Computed values

| Formula | Symmetry | Case | Theory | Remark | Result | lab value |
|---|---|---|---|---|---|---|
| lithium zinc bismuth fluoride LiZnBiF6 | P3 | - | r2SCAN | - | mass per unit volume 6.321 g/cm³; mean nearest-neighbour distance 2.051 Å; lattice parameter a 5.479 Å; c 3.994 Å; average nearest-neighbor distance at the 9-coordinate Zn site 2.433 Å | - |
| Bi3SbO2S4 | Cm | - | r2SCAN | - | mass per unit volume 6.625 g/cm³; mean nearest-neighbour distance 2.395 Å; lattice parameter a 15.27 Å; b 3.919 Å; c 7.615 Å; lattice angle β of the conventional cell 90.37 ° | - |
| intermetallic NiCu3Ag2 | P-3m1 | - | r2SCAN | - | mass per unit volume 9.641 g/cm³; mean nearest-neighbour distance 2.578 Å; lattice parameter a 2.691 Å; c 12.77 Å; average nearest-neighbor distance at the 12-coordinate Ag site 2.707 Å | - |
| YbCo2 | Fd-3m | +3% biaxial strain in the (001) plane | PBEsol | - | mass per unit volume 10.99 g/cm³; strain perpendicular to the (001) plane -3.566 % | - |
| cesium potassium magnesium arsenide CsKMg2As2 | P4mm | - | r2SCAN | - | mass per unit volume 3.471 g/cm³; mean nearest-neighbour distance 2.994 Å; lattice parameter a 4.582 Å; c 8.439 Å; average nearest-neighbor distance at the 4-coordinate As site 2.717 Å | - |
| ordered Mg0.4Zn0.6S | Imm2 | - | r2SCAN | - | mass per unit volume 3.238 g/cm³; mean nearest-neighbour distance 2.356 Å; lattice parameter a 3.882 Å; b 19.50 Å; c 5.487 Å; average nearest-neighbor distance at the 4-coordinate S site 2.382 Å | - |
| Ba2CaC3N6 | C2/m | - | PBEsol | - | mass per unit volume 3.388 g/cm³; mean nearest-neighbour distance 1.594 Å; lattice parameter a 7.019 Å; b 12.14 Å; c 5.574 Å; lattice angle β of the conventional cell 116.2 ° | - |
| Al2SiS | I-42d | - | r2SCAN | - | mass per unit volume 2.196 g/cm³; mean nearest-neighbour distance 2.406 Å; lattice parameter a 5.539 Å; c 11.25 Å; average nearest-neighbor distance at the 4-coordinate S site 2.420 Å | - |
| sodium bromide NaBr | P4_2/mnm | - | r2SCAN | - | mass per unit volume 2.356 g/cm³; mean nearest-neighbour distance 2.816 Å; average distance d_avg from Br to the 4 nearest atoms 2.834 Å | NaBr (NaCl structure, Fm-3m): density = 3.2 g/cm³ |
| BaRh2Ga3 | P6/mmm | - | r2SCAN | - | mass per unit volume 7.877 g/cm³; mean nearest-neighbour distance 2.706 Å; lattice parameter a 5.955 Å; c 3.791 Å; average nearest-neighbor distance at the 8-coordinate Ga site 2.768 Å | - |
| yttrium lutetium boride YLuB2 | P-1 | - | r2SCAN | - | mass per unit volume 6.758 g/cm³; mean nearest-neighbour distance 2.141 Å; lattice parameter a 4.721 Å; b 4.727 Å; c 6.554 Å; average distance d_avg from Y to the 6 nearest atoms 2.678 Å | - |
| CuSbS | Pmn2_1 | - | r2SCAN | - | mass per unit volume 6.123 g/cm³; mean nearest-neighbour distance 2.431 Å; lattice parameter a 3.659 Å; b 5.198 Å; c 6.199 Å; average nearest-neighbor distance at the 6-coordinate Cu site 2.561 Å | - |
| Sc2Nb2O7 | C2/m | - | r2SCAN | - | mass per unit volume 4.269 g/cm³; mean nearest-neighbour distance 1.965 Å; lattice parameter a 6.206 Å; b 9.017 Å; c 5.497 Å; lattice angle β of the conventional cell 101.3 ° | - |
| intermetallic IrAg5 | Cmmm | - | r2SCAN | - | mass per unit volume 12.17 g/cm³; mean nearest-neighbour distance 2.820 Å; lattice parameter a 4.124 Å; b 12.05 Å; c 4.015 Å; average nearest-neighbor distance at the 12-coordinate Ir site 2.852 Å | - |
| ZnSiAs2 | Pna21 | - | r2SCAN | - | mass per unit volume 4.701 g/cm³; mean nearest-neighbour distance 2.375 Å; lattice parameter a 6.741 Å; b 7.886 Å; c 6.466 Å; average nearest-neighbor distance at the 2-coordinate As site 2.363 Å | ZnSiAs2 (chalcopyrite, I-42d): density = 4.72 g/cm³ (298 K, X-ray) |
| VIr3 | Pm-3m | - | r2SCAN | - | mass per unit volume 18.85 g/cm³; mean nearest-neighbour distance 2.694 Å; lattice parameter a 3.809 Å; shortest Ir nearest-neighbor distance 2.694 Å | a = 3.81 Å (diffraction) |
| ordered Sn0.5Si2.5P4 | Pm | - | r2SCAN | doubtful: the cells may differ in a second way, such as a distortion that only some of them made, so their differences needn't come from the stated change | mass per unit volume 2.646 g/cm³; mean nearest-neighbour distance 2.249 Å; lattice parameter a 9.852 Å; b 3.610 Å; c 10.19 Å; lattice angle β of the conventional cell 118.7 ° | - |
| sodium gallium oxide NaGaO2 | R3m | - | HSE06 | - | mass per unit volume 4.959 g/cm³; mean nearest-neighbour distance 2.101 Å; lattice parameter a 2.967 Å; c 16.43 Å; average nearest-neighbor distance at the 6-coordinate Ga site 2.016 Å | NaGaO2 (β-NaFeO2 type, Pna21): density = 3.91 g/cm³ |
| ScZnGa5 | P4/mmm | - | r2SCAN | - | mass per unit volume 6.172 g/cm³; mean nearest-neighbour distance 2.661 Å; lattice parameter a 4.351 Å; c 6.522 Å; average nearest-neighbor distance at the 14-coordinate Sc site 2.990 Å | - |
| sodium indium sulfide NaInS2 | R3m | - | r2SCAN | - | mass per unit volume 3.934 g/cm³; mean nearest-neighbour distance 2.709 Å; lattice parameter a 3.796 Å; c 20.49 Å; average nearest-neighbor distance at the 6-coordinate In site 2.643 Å | - |
| vanadium silicide VSi2 | Cmcm | - | r2SCAN | - | mass per unit volume 4.598 g/cm³; mean nearest-neighbour distance 2.446 Å; lattice parameter a 3.382 Å; b 12.96 Å; c 3.531 Å; average nearest-neighbor distance at the 10-coordinate V site 2.572 Å | VSi2 (CrSi2 type, P6222): density = 4.71 g/cm³ (X-ray density) |
| cobalt ruthenium tungsten silicide Co4RuWSi4 | Cmmm | - | r2SCAN | - | mass per unit volume 8.653 g/cm³; mean nearest-neighbour distance 2.298 Å; lattice parameter a 4.963 Å; b 9.859 Å; c 4.965 Å; average distance d_avg from W to the 16 nearest atoms 2.880 Å | - |
| intermetallic HfCuNiAl | F-43m | - | r2SCAN | - | mass per unit volume 9.603 g/cm³; mean nearest-neighbour distance 2.640 Å; lattice parameter a 6.097 Å; average nearest-neighbor distance at the 8-coordinate Cu site 2.640 Å | - |
| HfNbSn2S4Se4 | P-1 | - | r2SCAN+D3(BJ) | - | mass per unit volume 5.493 g/cm³; mean nearest-neighbour distance 2.557 Å; lattice parameter a 7.062 Å; b 7.126 Å; c 7.332 Å; average distance d_avg from Hf to the 6 nearest atoms 2.623 Å | - |